Computed values

Task: estimate the DFT (r2SCAN) result for HfNiBC (space group P4/nmm).
Answer: plasma frequency 4.77 eV, rms Fermi velocity 4.17 ×10⁵ m/s, resistivity times mean free path 10.1 ×10⁻¹⁶ Ω m², lowest plasma frequency 4.10 eV, highest plasma frequency 5.87 eV and resistivity times mean free path along best axis 7.18 ×10⁻¹⁶ Ω m²

Q: What does DFT (r2SCAN) give for BaRu2In9 (space group P6/mmm)?
A: The plasma frequency is 3.19 eV, the rms Fermi velocity is 5.34 ×10⁵ m/s, the resistivity times mean free path is 28.3 ×10⁻¹⁶ Ω m², the lowest plasma frequency is 2.91 eV, the highest plasma frequency is 3.68 eV and the resistivity times mean free path along best axis is 20.7 ×10⁻¹⁶ Ω m².

Q: What does r2SCAN+rVV10 give for La6Bi3Sb2Te (space group C2/m)?
A: The plasma frequency is 2.59 eV, the rms Fermi velocity is 6.18 ×10⁵ m/s, the resistivity times mean free path is 46.7 ×10⁻¹⁶ Ω m², the lowest plasma frequency is 2.27 eV, the highest plasma frequency is 2.80 eV and the resistivity times mean free path along best axis is 41.2 ×10⁻¹⁶ Ω m².

Q: What does DFT (r2SCAN) give for Ca6AgIn3 (space group P2_1/m)?
A: The plasma frequency is 1.67 eV, the rms Fermi velocity is 3.12 ×10⁵ m/s, the resistivity times mean free path is 58.0 ×10⁻¹⁶ Ω m², the lowest plasma frequency is 1.23 eV, the highest plasma frequency is 2.27 eV and the resistivity times mean free path along best axis is 34.5 ×10⁻¹⁶ Ω m².

Task: estimate the DFT (r2SCAN) result for Ca5CuAu2 (space group Pbam).
Answer: plasma frequency 2.94 eV, rms Fermi velocity 4.25 ×10⁵ m/s, resistivity times mean free path 25.5 ×10⁻¹⁶ Ω m², lowest plasma frequency 2.53 eV, highest plasma frequency 3.31 eV and resistivity times mean free path along best axis 19.9 ×10⁻¹⁶ Ω m²

Q: What does DFT (r2SCAN) give for Sc3Pd3In2Sn (space group Amm2)?
A: The plasma frequency is 3.05 eV, the rms Fermi velocity is 3.82 ×10⁵ m/s, the resistivity times mean free path is 21.7 ×10⁻¹⁶ Ω m², the lowest plasma frequency is 1.84 eV, the highest plasma frequency is 4.49 eV and the resistivity times mean free path along best axis is 10.6 ×10⁻¹⁶ Ω m².

Task: estimate the DFT (r2SCAN) result for Ag6Au5Ga (space group Immm).
Answer: plasma frequency 7.44 eV, rms Fermi velocity 11.7 ×10⁵ m/s, resistivity times mean free path 10.7 ×10⁻¹⁶ Ω m², lowest plasma frequency 6.81 eV, highest plasma frequency 7.76 eV and resistivity times mean free path along best axis 9.94 ×10⁻¹⁶ Ω m²

Q: What does DFT (r2SCAN) give for SrAgSi3 (space group I4mm)?
A: The plasma frequency is 5.23 eV, the rms Fermi velocity is 9.29 ×10⁵ m/s, the resistivity times mean free path is 18.4 ×10⁻¹⁶ Ω m², the lowest plasma frequency is 2.46 eV, the highest plasma frequency is 6.16 eV and the resistivity times mean free path along best axis is 13.8 ×10⁻¹⁶ Ω m².

Task: estimate the DFT (r2SCAN) result for Hf4CoNi3 (space group Pmm2).
Answer: plasma frequency 3.00 eV, rms Fermi velocity 2.85 ×10⁵ m/s, resistivity times mean free path 17.0 ×10⁻¹⁶ Ω m², lowest plasma frequency 2.83 eV, highest plasma frequency 3.22 eV and resistivity times mean free path along best axis 14.9 ×10⁻¹⁶ Ω m²

Q: What does DFT (r2SCAN) give for Ir (iridium) (space group P4_2/mnm)?
A: The plasma frequency is 6.42 eV, the rms Fermi velocity is 4.24 ×10⁵ m/s, the resistivity times mean free path is 5.97 ×10⁻¹⁶ Ω m², the lowest plasma frequency is 5.92 eV, the highest plasma frequency is 7.33 eV and the resistivity times mean free path along best axis is 4.77 ×10⁻¹⁶ Ω m².
Experiment gives Ir (Fm-3m) a product of resistivity and mean free path of 3.8 10⁻¹⁶ Ω m² (film, 295 K, by Fuchs' model, Fuchs-Sondheimer fit of resistivity against thickness).

Q: What does DFT (r2SCAN) give for Sr2PdCuN (space group P4/mmm)?
A: The plasma frequency is 1.32 eV, the rms Fermi velocity is 2.70 ×10⁵ m/s, the resistivity times mean free path is 83.3 ×10⁻¹⁶ Ω m², the lowest plasma frequency is 1.03 eV, the highest plasma frequency is 1.75 eV and the resistivity times mean free path along best axis is 49.1 ×10⁻¹⁶ Ω m².

Task: estimate the DFT (r2SCAN) result for Ru2Zn6Ga (space group C2/m).
Answer: plasma frequency 3.03 eV, rms Fermi velocity 4.21 ×10⁵ m/s, resistivity times mean free path 24.6 ×10⁻¹⁶ Ω m², lowest plasma frequency 2.06 eV, highest plasma frequency 3.76 eV and resistivity times mean free path along best axis 17.4 ×10⁻¹⁶ Ω m²

Task: estimate the DFT (r2SCAN) result for Y3Ni3Ga8 (space group Cm).
Answer: plasma frequency 3.49 eV, rms Fermi velocity 4.27 ×10⁵ m/s, resistivity times mean free path 18.1 ×10⁻¹⁶ Ω m², lowest plasma frequency 2.44 eV, highest plasma frequency 4.55 eV and resistivity times mean free path along best axis 11.0 ×10⁻¹⁶ Ω m²

Q: What does r2SCAN+rVV10 give for Ni5SiS2 (space group I4/mmm)?
A: The plasma frequency is 3.01 eV, the rms Fermi velocity is 3.50 ×10⁵ m/s, the resistivity times mean free path is 20.0 ×10⁻¹⁶ Ω m², the lowest plasma frequency is 0.77 eV, the highest plasma frequency is 3.64 eV and the resistivity times mean free path along best axis is 13.7 ×10⁻¹⁶ Ω m².

Q: What does DFT (r2SCAN) give for Ca5Ag2Al (space group I4/mcm)?
A: The plasma frequency is 2.56 eV, the rms Fermi velocity is 3.48 ×10⁵ m/s, the resistivity times mean free path is 28.1 ×10⁻¹⁶ Ω m², the lowest plasma frequency is 2.51 eV, the highest plasma frequency is 2.65 eV and the resistivity times mean free path along best axis is 27.9 ×10⁻¹⁶ Ω m².

Task: estimate the r2SCAN+rVV10 result for AgIn12Bi6 (space group R-3).
Answer: plasma frequency 3.88 eV, rms Fermi velocity 6.21 ×10⁵ m/s, resistivity times mean free path 21.7 ×10⁻¹⁶ Ω m², lowest plasma frequency 3.82 eV, highest plasma frequency 4.01 eV and resistivity times mean free path along best axis 21.0 ×10⁻¹⁶ Ω m²

Q: What does DFT (r2SCAN) give for MgVB4 (space group Immm)?
A: The plasma frequency is 2.39 eV, the rms Fermi velocity is 4.84 ×10⁵ m/s, the resistivity times mean free path is 42.6 ×10⁻¹⁶ Ω m², the lowest plasma frequency is 2.23 eV, the highest plasma frequency is 2.53 eV and the resistivity times mean free path along best axis is 37.9 ×10⁻¹⁶ Ω m².

Task: estimate the DFT (r2SCAN) result for Mg5Rh4Bi (space group P4/mmm).
Answer: plasma frequency 6.30 eV, rms Fermi velocity 8.19 ×10⁵ m/s, resistivity times mean free path 11.0 ×10⁻¹⁶ Ω m², lowest plasma frequency 4.42 eV, highest plasma frequency 7.06 eV and resistivity times mean free path along best axis 9.00 ×10⁻¹⁶ Ω m²

Task: estimate the DFT (r2SCAN) result for Ni8Ga2P (space group Immm).
Answer: plasma frequency 3.68 eV, rms Fermi velocity 3.16 ×10⁵ m/s, resistivity times mean free path 13.0 ×10⁻¹⁶ Ω m², lowest plasma frequency 3.05 eV, highest plasma frequency 4.08 eV and resistivity times mean free path along best axis 9.98 ×10⁻¹⁶ Ω m²

Q: What does DFT (r2SCAN) give for Pr2Rh3Ge (space group R-3m)?
A: The plasma frequency is 4.52 eV, the rms Fermi velocity is 5.34 ×10⁵ m/s, the resistivity times mean free path is 13.3 ×10⁻¹⁶ Ω m², the lowest plasma frequency is 3.93 eV, the highest plasma frequency is 5.51 eV and the resistivity times mean free path along best axis is 9.41 ×10⁻¹⁶ Ω m².

Task: estimate the DFT (r2SCAN) result for Sc6Rh5Si (space group Cmmm).
Answer: plasma frequency 3.81 eV, rms Fermi velocity 5.13 ×10⁵ m/s, resistivity times mean free path 18.4 ×10⁻¹⁶ Ω m², lowest plasma frequency 3.56 eV, highest plasma frequency 4.00 eV and resistivity times mean free path along best axis 17.1 ×10⁻¹⁶ Ω m²

Q: What does r2SCAN+U give for Ac2CuRuO6 (space group I4/m)?
A: The plasma frequency is 0.23 eV, the rms Fermi velocity is 0.96 ×10⁵ m/s, the resistivity times mean free path is 960 ×10⁻¹⁶ Ω m², the lowest plasma frequency is 0.14 eV, the highest plasma frequency is 0.27 eV and the resistivity times mean free path along best axis is 753 ×10⁻¹⁶ Ω m².

Task: estimate the DFT (r2SCAN) result for Nb3V2Ru (space group Cmmm).
Answer: plasma frequency 4.81 eV, rms Fermi velocity 4.01 ×10⁵ m/s, resistivity times mean free path 9.37 ×10⁻¹⁶ Ω m², lowest plasma frequency 3.90 eV, highest plasma frequency 5.56 eV and resistivity times mean free path along best axis 7.24 ×10⁻¹⁶ Ω m²

Task: estimate the DFT (r2SCAN) result for tetragonal Pt3Al (space group P4/mbm).
Answer: plasma frequency 3.82 eV, rms Fermi velocity 3.94 ×10⁵ m/s, resistivity times mean free path 14.4 ×10⁻¹⁶ Ω m², lowest plasma frequency 3.32 eV, highest plasma frequency 4.04 eV and resistivity times mean free path along best axis 12.9 ×10⁻¹⁶ Ω m²

Task: estimate the DFT (r2SCAN) result for Ag7RhF12 (space group R-3).
Answer: plasma frequency 0.69 eV, rms Fermi velocity 0.83 ×10⁵ m/s, resistivity times mean free path 104 ×10⁻¹⁶ Ω m², lowest plasma frequency 0.62 eV, highest plasma frequency 0.80 eV and resistivity times mean free path along best axis 74.5 ×10⁻¹⁶ Ω m²

Q: What does DFT (r2SCAN) give for KZnIn6 (space group P4/mmm)?
A: The plasma frequency is 3.86 eV, the rms Fermi velocity is 8.26 ×10⁵ m/s, the resistivity times mean free path is 29.8 ×10⁻¹⁶ Ω m², the lowest plasma frequency is 2.75 eV, the highest plasma frequency is 4.31 eV and the resistivity times mean free path along best axis is 24.9 ×10⁻¹⁶ Ω m².

Task: estimate the DFT (r2SCAN) result for YSc2In3 (space group P4/mmm).
Answer: plasma frequency 2.81 eV, rms Fermi velocity 4.42 ×10⁵ m/s, resistivity times mean free path 32.2 ×10⁻¹⁶ Ω m², lowest plasma frequency 1.77 eV, highest plasma frequency 3.21 eV and resistivity times mean free path along best axis 25.3 ×10⁻¹⁶ Ω m²

Q: What does DFT (r2SCAN) give for LaHfAu2Ga2 (space group P-6m2)?
A: The plasma frequency is 3.34 eV, the rms Fermi velocity is 4.58 ×10⁵ m/s, the resistivity times mean free path is 24.8 ×10⁻¹⁶ Ω m², the lowest plasma frequency is 2.24 eV, the highest plasma frequency is 3.77 eV and the resistivity times mean free path along best axis is 22.1 ×10⁻¹⁶ Ω m².

Task: estimate the r2SCAN+U result for Sr2MnScO6 (space group Fm-3m).
Answer: plasma frequency 2.16 eV, rms Fermi velocity 2.91 ×10⁵ m/s, resistivity times mean free path 31.7 ×10⁻¹⁶ Ω m² and spin polarisation of current -100 %

Task: estimate the DFT (r2SCAN) result for Ba2Sr7Ca3 (space group P2/m).
Answer: plasma frequency 1.15 eV, rms Fermi velocity 2.24 ×10⁵ m/s, resistivity times mean free path 92.3 ×10⁻¹⁶ Ω m², lowest plasma frequency 0.86 eV, highest plasma frequency 1.34 eV and resistivity times mean free path along best axis 63.2 ×10⁻¹⁶ Ω m²

Q: What does DFT (r2SCAN) give for Pt2ZrSi (space group Cmcm)?
A: The plasma frequency is 3.53 eV, the rms Fermi velocity is 4.51 ×10⁵ m/s, the resistivity times mean free path is 18.9 ×10⁻¹⁶ Ω m², the lowest plasma frequency is 2.43 eV, the highest plasma frequency is 4.31 eV and the resistivity times mean free path along best axis is 12.4 ×10⁻¹⁶ Ω m².

Q: What does DFT (r2SCAN) give for Ca3CuAl3Si2 (space group P-62m)?
A: The plasma frequency is 2.46 eV, the rms Fermi velocity is 4.67 ×10⁵ m/s, the resistivity times mean free path is 40.8 ×10⁻¹⁶ Ω m², the lowest plasma frequency is 2.27 eV, the highest plasma frequency is 2.54 eV and the resistivity times mean free path along best axis is 39.9 ×10⁻¹⁶ Ω m².